| compound | symmetry | case | method | remark | result | lab value |
|---|---|---|---|---|---|---|
| GeSi4 | I-4m2 | at 1 GPa | PBEsol | - | calculated VBM–CBM gap 0.37 eV | Si0.8Ge0.2 (alloy, amorphous): optical gap = 1.62 eV (film, hydrogenated (a-Si1-xGex:H), glow discharge) |
| C49 TiSi2 | Cmcm | -1% biaxial strain in the (100) plane | AM05 | - | average volume per atom 13.6 Å^3/atom | unstrained TiSi2 (Fddd): volume = 14.14 Å³/atom (diffraction) |
| Ca2GaSi3 | Pmm2 | - | PET-OMAD-S (machine-learned potential) | - | bulk elastic modulus 59 GPa | - |
| Sc2IrCu | Fm-3m | +2.4% biaxial strain in the (110) plane | r2SCAN | - | mean density of states in a window of roughly ±0.2 eV centred on EF 0.562 states/eV per atom; mean Fermi velocity ⟨vF⟩ 4.988 10⁵ m/s; E_strained − E_unstrained 11.44 meV/atom; average in-plane stress (tensile positive) 4.521 GPa | - |
| Nb-Bi compound Nb3Bi | Pm-3n, no. 223 | - | r2SCAN | - | bulk elastic modulus 169 GPa | - |
| Y-Ir-Ga compound Y2Ir2Ga | Immm, no. 71 | - | r2SCAN | - | formation enthalpy -0.96 eV per atom | - |
| CuSiSO2 | Pmc2_1, no. 26 | - | PBEsol+D3 | doubtful: the run may have ended in a false, metastable or unconverged electronic or spin state | highest spin magnetic moment among all atomic sites 0.001 Bohr magnetons | - |
| LiNO3 | R32, no. 155 | - | LDA | - | average volume per atom 9.4 Å^3/atom | - |